Calculated properties

FeCdMg₂O₄ (P4/mmm, no. 123)
functional: PBEsol
formation energy: -1.28 eV per atom

cristobalite-type AlPO₄ (I4̄, no. 82)
functional: PBE
formation energy: -2.67 eV per atom
lab value: AlPO4 (berlinite, P3121): formation enthalpy = -1733.9 kJ/mol (single crystal, 298 K)

GeSi₅N₈ (Pm, no. 6)
functional: SCAN
remark: doubtful: it includes the strain energy of another functional's geometry
formation energy: -1.13 eV per atom

Zr6RhCo6In16 (Fm-3m)
functional: PBE
formation energy: -0.10 eV per atom

Ga5Al3Se8 (P3m1)
functional: PBE+D3(BJ)
formation energy: -0.60 eV per atom

loellingite FeAs₂
functional: r2SCAN
remark: doubtful: it includes the strain energy of another functional's geometry
formation energy: -0.15 eV per atom
lab value: formation enthalpy = -86 kJ/mol, or -0.2971 eV/atom (powder, high-temperature calorimetry by Stolyarova)

TiZrN₂ (P4/mmm, no. 123)
functional: PW91
remark: doubtful: it includes the strain energy of another functional's geometry
formation energy: -1.70 eV per atom

Fe₂WB₃ (C2/m, no. 12)
functional: r2SCAN
remark: doubtful: it includes the strain energy of another functional's geometry
formation energy: -0.23 eV per atom

CdSbAlS₄ (I4̄, no. 82)
functional: PBEsol
formation energy: -0.51 eV per atom

Pd2Si (P63/mmc)
functional: PET-MAD-S 1.6 (machine-learned potential)
formation energy: -0.53 eV per atom
lab value: Pd2Si (P-62m): formation enthalpy = -240 kJ/mol (298 K)

Cu₆SeS₅ (Cm, no. 8)
functional: PBEsol
formation energy: -0.22 eV per atom

Mn₂SeTe (P3m1, no. 156)
functional: LAK
remark: not the ground state
formation energy: -0.76 eV per atom